First-principles data

| formula | symmetry | case | method | remark | result | observed |
|---|---|---|---|---|---|---|
| CaSn4Te5(112) slab | I4/mmm, No. 139 | - | r2SCAN+rVV10 | perhaps lowered by a distortion | surface energy γ 0.4 J/m2 | - |
| CdZnInOF5 | Pc, No. 7 | - | r2SCAN+rVV10 | - | G 31 GPa; Young's modulus 80 GPa | - |
| ScGaTi2Ta2O12 | Cmm2, No. 35 | - | r2SCAN | - | volume 11 Å^3/atom | - |
| Hg2Ni3O8 | C2/m, No. 12 | - | r2SCAN+U+rVV10 | - | bulk modulus K 161 GPa | - |
| TaNb2Bi | P42/mmc, No. 131 | - | r2SCAN+rVV10 | - | density ρ 12.57 g/cm³; crystal binding energy relative to isolated atoms 6.05 eV/atom; N(E_F) 0.31 per eV per atom | - |
| anatase (TiO2) | - | - | r2SCAN | - | theoretical VBM–CBM gap 2.5 eV | band gap = 3.2 eV (anatase) |
| CdZnSeS | P3m1 | - | r2SCAN+rVV10 | - | volume 24 Å^3/atom | - |
| Tl2CuCdScTe4 | Cm, No. 8 | - | r2SCAN | - | lattice thermal conductivity along the most conductive direction at 300 K (BTE, r2SCAN) 0.52 W/mK; isotropic average of the lattice thermal conductivity tensor at 300 K without isotopic disorder (phonon Boltzmann equation, r2SCAN meta-GGA) 0.33 W/mK; four-phonon contribution to the total scattering rate of heat-carrying phonons at 300 K (BTE, r2SCAN) 23.4 %; Λ_50 at 300 K (phonon BTE, r2SCAN) 6.4 nm; κ_ph,a (300 K, r2SCAN BTE) 0.27 W/mK; κ_L along b at 300 K (r2SCAN, phonon BTE) 0.52 W/mK | - |
| Sc3GaZr3O12(10-10) slab | R3, No. 146 | - | r2SCAN | - | surface energy γ 1.4 J/m2 | - |
| Sc4SeS3 | Pm-3m, No. 221 | - | r2SCAN | - | volume 18 Å^3/atom | - |
| GaAl4P5 | P63mc | no spin | r2SCAN+rVV10 | - | density ρ 2.71 g/cm³; crystal binding energy relative to isolated atoms 4.25 eV/atom | - |
| MgSiAs2 | P-4m2, No. 115 | - | r2SCAN | - | magnetic moment 0.0 μ_B/atom | - |
| Pd3Se4(101) slab | C2/m, No. 12 | - | r2SCAN+rVV10 | - | vacuum work function 5.4 eV | - |
| MgCuAs | P4/nmm | - | r2SCAN | - | magnetic moment 0.0 μ_B/atom | - |
| ZnGaON | Pmc21, No. 26 | - | r2SCAN | - | volume 12 Å^3/atom | - |
| Ag2SiO3 | P212121, No. 19 | - | HSE06 | - | theoretical VBM–CBM gap 1.8 eV | - |